PET-MAD-S 1.6 (machine-learned potential) predicts that half-Heusler HfPtGe (remark: without LO-TO splitting) has a highest Γ-point phonon frequency of 190 cm⁻¹.
rVV10 predicts that GeSb$_2$S$_2$Te$_2$ in R3m (remark: doubtful) has a m$_h$* (harmonic average over directions) of 0.833 m_0.
r²SCAN+rVV10 predicts that Sb substituting for Se (site 4 of 4) in Sn3S2Se4 in P3m1 (1 in 16) (remark: doubtful: it includes the strain energy of another functional's geometry) has a ΔE$_{sub}$ of 2.4 eV.
PW91 predicts that N substituting for O (site 2 of 2) in Mg2TiGeO6 in R3 (1 in 24) (remark: doubtful: it includes the strain energy of another functional's geometry) has a ΔE$_{sub}$ of 4.9 eV.
PBE+D3(BJ) predicts that HfSnSe$_4$ in P2/m has an a-axis length of 6.020 Å, a b of 3.753 Å, a c-axis lattice parameter of 6.684 Å, a D$_{calc}$ of 6.744 g/cm3, a mean NN distance of 2.686 Å and a β angle of the conventional unit cell of 91.55 deg.
r2SCAN predicts that Na$_9$Cd$_2$Ag$_{16}$ in P-62m (dopants far apart) (remark: doubtful) has an energy change ΔE on forming the pair from isolated defects of -0.040 eV.
PBE predicts that the (11-20) Al$_3$NPAs surface in P3m1 (t$_{film}$ = 7.3 Å) has a VBM depth below vacuum of 5.4 eV.
PBE gives the (010) W$_2$MoCrN$_4$ surface in Cm (t$_{film}$ = 5.7 Å) (remark: doubtful) a DOS within ~0.2 eV of E$_F$ of 0.478 states/eV per atom, a degree of spin polarisation around E$_F$ of -15.95 % and a largest local magnetic moment (spin contribution) of 1.311 μB.
In the lab, CaSe (Fm-3m) shows an electron affinity of 2.32 eV (temperature dependence of conductivity and thermionic emission). HSE06@PBE gives the (001) rock-salt calcium selenide surface (t$_{film}$ = 11.8 Å) an electron affinity (EA) of 2.0 eV.
PBE predicts that a boron dopant on a germanium site (BGe) in GeSiS$_4$ in I-4 (1/5 substitution) has a largest local magnetic moment (spin contribution) of 0.093 μB.
Measurements on TaSe2 (P63/mmc) find a work function of 5.5 eV (film, 4 layers, in-situ ultraviolet photoemission). PBE+D3(BJ) gives a sheet of TaSe2 in P63/mmc (3 layers) a work function of 5.4 eV.
PBEsol gives the neutral cadmium vacancy (VCd) in CdZn$_3$S$_2$Se$_2$ in P3m1 (supercell of 32 atoms) an average outward relaxation of the first-neighbor shell around the defect of -0.302 Å and a maximum change in position of a host atom of 0.363 Å.
PET-OMat-S (machine-learned potential) gives Y$_3$Si$_2$I in P-3m1 a G$_{Hill}$ of 26.69 GPa, a modulus of elasticity (Hill average) of 66.17 GPa, a c$_{11}$ of 82.26 GPa, a c$_{12}$ of 26.24 GPa, a c$_{13}$ of 26.21 GPa and a c$_{33}$ of 62.53 GPa.
PBEsol predicts that PdCoO$_2$ delafossite (remark: doubtful: it includes the strain energy of another functional's geometry) has a formation energy per atom of -0.9 eV atom⁻¹.
WC gives Nb4C3N in Pm-3m a DOS within ~0.4 eV of E$_F$ of 0.390 states/eV per atom.
PBE+D3(BJ) gives neutral tungsten on the molybdenum site (WMo) (next to 1 S and 5 Se) in WMoS$_2$Se$_2$ in Pm (24-atom supercell, referenced to the pure elements) a formation enthalpy of 0.3 eV.
PBEsol predicts that the (11-20) surface of Li2Si in R-3m (8.6 Å film) has a DOS within ~0.2 eV of E$_F$ of 0.207 states/eV per atom.
PBEsol predicts that the (11-20) In$_2$AlP$_2$Sb surface in P-3m1 (t$_{film}$ = 3.8 Å) (remark: doubtful: the gap is so narrow that the bands may be crossed or inverted) has a theoretical smallest direct gap of 0.296 eV.
LDA gives the (010) Ga$_3$AlN$_2$P$_2$ surface in Cm (t$_{film}$ = 5.3 Å) (remark: doubtful: it includes the strain energy of another functional's geometry) a specific surface energy of 1.2 J m-2.
r²SCAN+rVV10 predicts that a two-dimensional structure of W$_2$MoS$_3$Se$_3$ in Cm (layer number N = 1) (remark: doubtful: it includes the strain energy of another functional's geometry) has a formation energy per atom of -0.8 eV atom⁻¹.
RPBE predicts that the (110) SnGe surface in F-43m (hydrogen-terminated film, 4.4 Å thick) (remark: doubtful: it includes the strain energy of another functional's geometry) has a surface energy referenced to the bulk and molecular H$_2$ of 0.287 J m-2.
PBE gives Ti$_2$IrPdSi$_4$ in Pm a DOS within ~0.4 eV of E$_F$ of 0.591 states/eV per atom.
PBE predicts that Zr$_2$AlN in P6$_3$/mmc has an a-axis length of 3.254 Å, a c-axis lattice parameter of 14.40 Å, a D$_{calc}$ of 5.618 g/cm3, a mean NN distance of 2.450 Å and a minimum interatomic distance of 2.271 Å.
GLLB-SC predicts that Zn$_5$SSe$_2$Te$_2$ in Cm (remark: doubtful) has a m$_h$* (harmonic average over directions) of 0.260 m_0.